Calculated properties

orthorhombic Gd₂Zn₂O₅ (space group Pbcn); r2SCAN; average volume per atom 13.3 A^3/atom
monoclinic Sn₃O₅Te (space group P2₁/m); r2SCAN+rVV10; calculated energy band gap 0.00 eV
tetragonal Y₂Cu₂O₅ (space group I4₁/amd); HSE06; average volume per atom 13.4 A^3/atom; vs experiment: Y2Cu2O5 (Pna21): volume = 13.07 Å³/atom (diffraction)
ZnNi4O8 (space group R-3m); G0W0@HSE06; minimum direct quasiparticle gap within a single spin channel (G_0W_0, HSE06 starting point) 1.65 eV; spin splitting of the conduction band edge (HSE06+G0W0) 0.00 eV; QP energy gap Eg from HSE06-based G0W0 1.64 eV; exchange splitting of the valence band maximum from G0W0 on top of HSE06 0.00 eV
monoclinic CrVSiO₅ (space group C2/c); HSE06; calculated energy band gap 3.23 eV
monoclinic molybdenum(V) oxide (space group C2/c); r2SCAN+U; maximum local magnetic moment 1.51 μB
orthorhombic barium zirconium selenide (space group Pnma); r2SCANh; formation energy -1.98 eV per atom
orthorhombic Sr₂FeAuS₄ (space group Pmc2₁); r2SCAN; crystallographic density Dx 4.44 g cm⁻³; energy of cohesion 4.31 eV per atom
Al2MoTe4 (space group Cmcm); r2SCAN+rVV10; crystallographic density Dx 4.42 g cm⁻³; decomposition energy ΔEd (compound minus competing phases) 65 meV/atom; energy of cohesion 3.75 eV per atom; DOS at the Fermi level 0.20 per eV per atom
orthorhombic antimony arsenide (space group Pmna); r2SCAN+rVV10; formation energy 0.03 eV per atom
monoclinic Fe₂B₃ (space group P2₁/m); r2SCAN; crystallographic density Dx 6.17 g cm⁻³; decomposition energy ΔEd (compound minus competing phases) 57 meV/atom; energy of cohesion 5.74 eV per atom; DOS at the Fermi level 0.38 per eV per atom
ScHf(CN2)2N (space group P63/mmc); r2SCAN+rVV10; formation energy -0.93 eV per atom
NiUO4 (space group I41md); HSE06; average altermagnetic splitting ⟨ΔE⟩ from HSE06 0.057 eV
tetragonal Ag₃GaSiO₅ (space group P4̄); r2SCAN; average volume per atom 13.4 A^3/atom
tetragonal Rh₄Ga₂P (space group P4/mmm); r2SCAN; net spin moment 0.00 μB per atom
triclinic NaMoRe₂O₆ (space group P1); r2SCAN; average volume per atom 11.7 A^3/atom